Calculated properties

1. TiSe₂ (titanium(IV) selenide) (P6₃/mmc): r2SCAN+rVV10 cell volume per atom 21.9 Å3/atom; vs experimental value: TiSe2 (P-3m1): volume = 21.60 Å³/atom (diffraction)
2. Sr₂AgN (R3m): r2SCAN+rVV10 shifted to the HSE06 gap refractive index extrapolated to infinite wavelength 3.86, high-frequency dielectric constant 14.9, n(589 nm) 2.86, birefringence Δn at long wavelengths 0.869, birefringence Δn at 589 nm 2.905, photon energy hν at the 1 per micron onset of direct absorption 0.98 eV
3. Mg₄AuGe (P4/mmm): r2SCAN meta-GGA DOS at the Fermi level 0.32 per eV per atom
4. La₃CoBi (I4/mcm): r2SCAN+rVV10 modulus of the bismuth nuclear quadrupole coupling e²Qq/h 25.6 MHz, position of the highest-frequency peak in the bismuth NQR spectrum 4.27 MHz
5. C₇H₁₂Cl₃NO₄ (P1̄): HSE06 hybrid DFT theoretical minimum direct band gap 6.00 eV, theoretical electronic band gap Eg with SOC included 6.00 eV
6. La₂RhPdP₂O₂ (P4̄m2): r2SCAN meta-GGA principal EFG component Vzz at the La site 6.58 ×10²¹ V/m², lanthanum electric field gradient (EFG) asymmetry parameter 0.15, modulus of the lanthanum nuclear quadrupole coupling e²Qq/h 32.8 MHz, position of the highest-frequency peak in the lanthanum NQR spectrum 7.01 MHz, principal EFG component Vzz at the Rh site 3.30 ×10²¹ V/m², rhodium electric field gradient (EFG) asymmetry parameter 0.00
7. Ni₂Rh₅ (I4/mmm): r2SCAN meta-GGA modulus of rigidity (G) 138 GPa, modulus of elasticity in tension 350 GPa, ν 0.27, ρ 11.6 g cm⁻³, bulk modulus (K) 250 GPa, universal anisotropy index A^U 0.44
8. NaCeSn (P63/mmc): r2SCAN meta-GGA Sn 5p orbital occupancy per atom 3.2, normalized first moment of the occupied Sn 5p projected density of states about EF -1.51 eV
9. Pt₄AgB (C2/c): r2SCAN meta-GGA ε″ (interband, 3 eV) 9.8, ε″ (interband, 5 eV) 7.8
10. V3Mn2Rh (P4/mmm): r2SCAN meta-GGA μ0M 0.10 T, spin polarization P at the Fermi energy 8 %
11. Na₃EuTi₂Nb₂O₁₂ (P1): r2SCAN shifted to the HSE06 gap refractive index extrapolated to infinite wavelength 2.09, high-frequency dielectric constant 4.36, n(589 nm) 2.15, birefringence Δn at long wavelengths 0.069, birefringence Δn at 589 nm 0.078, νd 23
12. VMo₂O₆ (P4₂/mnm): r2SCAN+U principal EFG component Vzz at the V site 3.91 ×10²¹ V/m², vanadium electric field gradient (EFG) asymmetry parameter 0.25, modulus of the vanadium nuclear quadrupole coupling e²Qq/h 4.92 MHz, position of the highest-frequency peak in the vanadium NQR spectrum 1.05 MHz, principal EFG component Vzz at the Mo site 11.2 ×10²¹ V/m², molybdenum electric field gradient (EFG) asymmetry parameter 0.84
13. Y₃PdPt₂InSn₂ (Amm2): r2SCAN meta-GGA absorption cross section per unit volume of a small sphere in water from 400 to 700 nm 14 μm²/μm³, absorption cross section per unit volume of a small sphere in water from 700 to 1350 nm 4.1 μm²/μm³
14. TbPt₂Si (Pnma): r2SCAN meta-GGA mean Bader charge on terbium atoms 1.71 e, mean Bader charge on platinum atoms -1.18 e, mean Bader charge on silicon atoms 0.66 e
15. Ag2Te4O11 (P-1): r2SCAN meta-GGA energy spacing of the two uppermost valence bands 0.01 eV
16. La2Pd2Ge (C2/c): r2SCAN meta-GGA modulus of rigidity (G) 26.2 GPa, modulus of elasticity in tension 71.5 GPa, ν 0.36, ρ 8.27 g cm⁻³, bulk modulus (K) 87.3 GPa, universal anisotropy index A^U 0.80
17. Rb2NbBr8 (C2/m): r2SCAN+rVV10 first-neighbor distance r(Nb–Br) 2.52 Å, nearest-neighbour spacing d(Br–Br) 2.91 Å, first-neighbor distance r(Rb–Br) 3.24 Å
18. Ca₅Te₄S (Immm): r2SCAN meta-GGA Eg (r2SCAN, no SOC) 1.83 eV
19. BaSr2AlO (P4/mmm): r2SCAN+rVV10 principal EFG component Vzz at the O site 0.91 ×10²¹ V/m², oxygen electric field gradient (EFG) asymmetry parameter 0.84, modulus of the oxygen nuclear quadrupole coupling e²Qq/h 0.563 MHz, position of the highest-frequency peak in the oxygen NQR spectrum 0.153 MHz
20. Rh2MnAl (Fm-3m): r2SCAN meta-GGA plasma frequency 4.15 eV, √⟨v_F²⟩ 4.40 ×10⁵ m/s, product of resistivity and mean free path 13.5 ×10⁻¹⁶ Ω m²
21. Rh₄Pb₅ (Fmmm): r2SCAN meta-GGA DOS at the Fermi level 0.38 per eV per atom
22. MgHf₅Rh₆ (Immm): r2SCAN meta-GGA cell volume per atom 16.9 Å3/atom
23. Ba3CeRu2O9 (P63/mmc): HSE06 hybrid DFT theoretical electronic band gap 1.56 eV
24. CsNaCuAs (P2₁/m): r2SCAN+rVV10 average Bader volume per Cs atom 40.6 Å³, average Bader volume per Na atom 11.2 Å³, average Bader volume per Cu atom 21.7 Å³, average Bader volume per As atom 43.2 Å³